DFT results

1. Sr4N2FCl [R-3m]: PET-MAD-S 1.6 (machine-learned potential) E_f -1.9 eV per atom
2. Mn2AlSi [I4/mmm], FM ordering: DFT-PBEsol unit-cell parameter a 3.736 Å, length of lattice vector c 6.846 Å, theoretical density 5.732 g/cm³, average distance from each atom to its closest neighbor 2.534 Å
3. GeFBr [C2/m]: DFT-HSE06 theoretical band-gap energy 3.6 eV
4. pyrochlore Lu2Pt2O7, -2.4% biaxial strain parallel to (111): DFT-r2SCAN atomic volume 11 Å³ per atom
5. Ba3Ni2O5 [Cmmm], in the Sr3Ni2O5 lattice: DFT-PBEsol magnetization M 0.1 μB per atom
6. cubic perovskite BaNbO3 [Pm-3m], external pressure of 3 GPa: vdW-DF-cx mean density of states in a window of roughly ±0.2 eV centred on EF 0.241 states/eV per atom
7. PrCoSi [P4/nmm]: DFT-r2SCAN mean density of states in a window of roughly ±0.2 eV centred on EF 1.017 states/eV per atom, spin polarization P close to the Fermi level 28.42 %, maximum local spin moment 2.019 μB
8. HgTa2O6 [P4_2/mnm], -3% biaxial strain parallel to (001): DFT-HSE06 theoretical minimum direct band gap 3.887 eV, energy difference ΔE with respect to the unstrained lattice 20.18 meV per atom, average in-plane normal stress (+ tensile, − compressive) -8.223 GPa
9. Hg2Cd5S7 [I-4m2]: DFT-r2SCAN E_f -0.7 eV per atom
10. C18H22Al2O4Se2 [P-1], external pressure of 4 GPa: rVV10 atomic volume 9 Å³ per atom; vs lab value: C18H22Al2O4Se2 (P-1) at ambient pressure: volume = 11.39 Å³/atom (163 K, diffraction)
11. Na3ReH6 [Fm-3m]: PET-OMat-S (machine-learned potential) atomic volume 12 Å³ per atom
12. Co2CuAl4 [R-3m]: RPA@r²SCAN E_f -0.3 eV per atom
13. Sc8AsPBi6 [Immm]: DFT-PBEsol mean density of states in a window of roughly ±0.4 eV centred on EF 0.287 states/eV per atom
14. RbRh3O6 [C2/m]: DFT-PBEsol theoretical density 5.179 g/cm³, average distance from each atom to its closest neighbor 2.090 Å, unit-cell parameter a 5.298 Å, unit-cell edge length b 9.173 Å, length of lattice vector c 6.698 Å, conventional unit cell angle β 105.1 degrees
15. CoAsS (cobalt sulfarsenide) [P2_13]: PET-OMat-S (machine-learned potential) atomic volume 14 Å³ per atom; vs lab value: CoAsS (Pca21): volume = 14.51 Å³/atom (diffraction)
16. NiIrPt4Al8 [P2/m]: DFT-r2SCAN mean distance d_avg of the 14 nearest atoms from the Ni site 2.747 Å